DFT results

Task: estimate the optB88-vdW result for TaMoS₄ (space group P6̄m2, hexagonal) (remark: doubtful: it includes the strain energy of another functional's geometry).
Answer: energy of formation -1.17 eV/atom

Q: What does DFT-PBEsol give for TiMn3O6 (space group R3)?
A: The net moment is 0.30 μB/atom.

Q: What does DFT-PBE give for Cu3Au-type PtCu₃ (on the lattice of PtNi3)?
A: The Poisson's ratio (Hill average) is 0.359, the longitudinal speed of sound in a polycrystal is 4.945 km/s, the transverse speed of sound in a polycrystal is 2.316 km/s and the elastic Debye temperature is 337.1 K.

Q: What does DFT-PBE give for AlBN2 (space group R3m) (-0.5% biaxial strain in the (0001) plane)?
A: The lattice constant a is 2.852 Å, the lattice constant c is 14.09 Å, the density is 3.305 g/cm³, the mean distance to the nearest neighbour is 1.647 Å, the shortest distance from Al to its first shell of neighbours is 1.809 Å and the longest distance from Al to its first shell of neighbours is 1.888 Å.

Q: What does DFT-r2SCAN give for TaMnFe (space group Amm2, orthorhombic)?
A: The net moment is 1.06 μB/atom.

Q: What does rSCAN give for In3B5C (space group Amm2)?
A: The density of states within about 0.2 eV of the Fermi level is 0.202 states/eV per atom.

Task: estimate the GFN1-xTB (tight binding) result for willemite-II Si3N4 (space group I-43d) (at 8 GPa).
Answer: volume 10.1 Å³/atom
Measurements on Si3N4 (P63/m) at ambient pressure find a volume of 10.39 Å³/atom (200 K, diffraction).

Task: estimate the PBE0@PBE result for K₄Na₄SiGe₃As₈ (space group C2, monoclinic) (-1.2% biaxial strain in the (001) plane).
Answer: computed band gap 2.07 eV

Task: estimate the DFT-r2SCAN result for CdZn₂OTe₂ (space group Cm, monoclinic) (remark: without LO-TO splitting).
Answer: top optical phonon 475 cm-1

Task: estimate the optB88-vdW result for Mn2RuPtP2 (space group Pmn21) (remark: doubtful: it includes the strain energy of another functional's geometry).
Answer: energy of formation -0.35 eV/atom

Q: What does MEAM (force field) give for PtNi₃ (space group Pmmm, orthorhombic) (+1.6% uniaxial strain along [010])?
A: The energy relative to the unstrained cell is 1.299 meV/atom and the uniaxial stress, positive in tension is 2.184 GPa.

Task: estimate the DFT (LDA) result for an ultrathin sheet of HfTiS₂Se₂ (remark: doubtful: the gap is so narrow that the bands may be crossed or inverted).
Answer: computed smallest direct gap 0.060 eV

Q: What does HSE06@PBE give for K₄AgAuSbP (space group Cm, monoclinic)?
A: The computed smallest direct gap is 1.750 eV.

Q: What does SevenNet-l3i5 (machine-learned potential) give for chalcopyrite LiInTe2 (space group I-42d) (+3% biaxial strain in the (001) plane)?
A: The lowest optical phonon at the zone centre (negative if imaginary) is 39.77 cm⁻¹.

Q: What does DFT-PBEsol give for Ca₃P₂ (space group P3̄m1, trigonal)?
A: The lowest optical phonon at the zone centre (negative if imaginary) is 142.9 cm⁻¹, the mean electronic relative permittivity is 7.865 and the long-wavelength refractive index (mean over directions) is 2.804.

Task: estimate the DFT-r2SCAN result for Zr₂CB (space group P4/mmm, tetragonal) (on the lattice of Zr2CN).
Answer: bulk modulus 278 GPa